DFT results

CuMn₂InS₄ (No. 121), using the CuMn₂InSe₄ cell parameters | r2SCAN | mean electron mass 0.26 electron masses
CoNiPt₂ (No. 47), 50% unlike-species pairs, Pmmm ordering | WC (remark: doubtful: it includes the strain energy of another functional's geometry) | energy relative to the Pmmm order with 17% unlike pairs -7.679 meV/atom
AgC2N3 (Cmcm), +2% uniaxial strain along [001] | HSE06 | mean electron mass 0.42 electron masses
Ba3In2O6 (I4/mmm), +1.5% uniaxial strain along [100], other dimensions held | r2SCAN | calculated band gap 1.3 eV [measured: unstrained Ba3In2O6 (tetragonal, I4/mmm): band gap 2.8 eV (powder)]
Rb₂TeCl₄I₂ (No. 87) | PBEsol (remark: without LO-TO splitting) | top optical phonon 259 cm⁻¹
PtNi3Si4 (Cmc21) | PBEsol | volume 13 Å³ per atom
LaFe4Al8 (I4/mmm), -1.5% biaxial strain in the (001) plane | AM05 | density of states within about 0.4 eV of the Fermi level 0.633 states/eV per atom | spin polarisation near the Fermi level -32.13 % | largest spin moment on one atom 1.475 μB
LaCuPb (No. 186), ε_biax = -1.5% in the (101̄0) plane | r2SCAN | density of states within about 0.2 eV of the Fermi level 0.182 states/eV per atom | energy relative to the unstrained cell 4.026 meV/atom | mean in-plane stress, positive in tension -1.719 GPa
Zr₄CN (No. 65) | MACE-MPA-0 (machine-learned potential) | energy of formation -0.9 eV per atom
MgHg4S5 (P3m1), P3m1 order with 20% unlike pairs | PBEsol | volume 25 Å³ per atom
RbSrSb (P63/mmc) | LDA | energy of formation -0.9 eV per atom
Co₆SiSb (No. 123) | r2SCAN | calculated band gap 0.0 eV
ZnTe (No. 166) | PET-OMAD-S+D3(BJ) (machine-learned potential) | elastic constant C44 15.99 GPa | Poisson's ratio (Hill average) 0.249 [measured: ZnTe (F-43m): Poisson's ratio 0.3 (isotropic average of measured elastic constants)]
C₁₉Cr₂Fe₃O₁₉Sb₂ (No. 2), uniaxial [010] strain of -3% | r2SCAN (remark: doubtful) | hole mass (harmonic mean over directions) 3.966 m_e
RuAl₂ (No. 139), uniaxial ε_[110] = +2%, ε⊥ = 0 | WC | energy relative to the unstrained cell 5.823 meV/atom | uniaxial stress, positive in tension 6.553 GPa
IrMn (No. 123) | r2SCAN | transverse speed of sound in a polycrystal 2.772 km/s | elastic Debye temperature 382.1 K
InAl₂As₃ (No. 9) | HSE06 | onset of strong absorption (10 per μm) 3.051 eV | reflectance at 589 nm 28.40 % | refractive index at 589 nm 3.282 | extinction coefficient at 589 nm 0.018 | refractive index at 193 nm 1.834 | extinction coefficient at 193 nm 2.808
Au2CdPbS3Te (Cm) | PBEsol (remark: doubtful: the cell's symmetry or starting geometry may have kept it from a lower structure) | energy of formation -0.1 eV per atom
orthorhombic BeSiN₂ (No. 33), ε_biax = +1.5% in the (001) plane | HSE06 | longest distance from Si to its first shell of neighbours 1.752 Å | strain normal to the (001) plane -0.459 %
Sn₂Si₅ (No. 160), using the Ge₂Si₅ cell parameters | PBEsol | density of states within about 0.4 eV of the Fermi level 0.114 states/eV per atom
Pt₂Zn (No. 227) | HSE06 | calculated band gap 0.0 eV
CdZnGeSe₄ (No. 82) | r²SCAN0 | calculated smallest direct gap 2.734 eV
Mn₃Sn₂ (No. 62), [100], [010] shear strain component = +5.4% | LDA | net moment 1.2 μB per atom
PtCo₂Pd (No. 156) | EAM (force field) | elastic constant C44 57.52 GPa | Poisson's ratio (Hill average) 0.367 | longitudinal speed of sound in a polycrystal 4.766 km/s | transverse speed of sound in a polycrystal 2.182 km/s | elastic Debye temperature 310.8 K
Rb2SI4 (I4/mmm) | PBEsol | lowest optical phonon at the zone centre (negative if imaginary) 20.13 cm⁻¹ | mean electronic relative permittivity 4.381 | long-wavelength refractive index (mean over directions) 2.093
InBi (No. 87) | PBEsol | volume 29 Å³ per atom [measured: InBi (P4/nmm): volume 29.88 Å³/atom (diffraction)]
Ti₅Sn (No. 65) | PBEsol | shear modulus (Hill average) 53.92 GPa | Young's modulus (Hill average) 140.6 GPa | Poisson's ratio (Hill average) 0.304 | longitudinal speed of sound in a polycrystal 5.767 km/s | transverse speed of sound in a polycrystal 3.063 km/s | elastic Debye temperature 394.5 K
hcp Ru (P63/mmc), +0.8% biaxial strain in the (0001) plane | GFN1-xTB (tight binding) (remark: without LO-TO splitting) | top optical phonon 198 cm⁻¹
Ti4IrZn3 (Pmmm) | PBEsol | elastic Debye temperature 304.7 K
Ti₄Se₆TeS (No. 1) | rVV10 | energy of formation -1.1 eV per atom
K₅Co₂S₄Br (No. 107) | PBEsol+DMFT | largest lasting moment of a d shell in the paramagnet 2.782 μB | largest instantaneous moment of a d shell 2.827 μB
AgGaS₂ (No. 160) | r2SCAN | onset of strong absorption (10 per μm) 2.636 eV | reflectance at 589 nm 28.19 % | refractive index at 589 nm 3.248 | extinction coefficient at 589 nm 0.212 | refractive index at 193 nm 2.486 | extinction coefficient at 193 nm 1.896 [measured: AgGaS2 (chalcopyrite, I-42d): refractive index 2.4]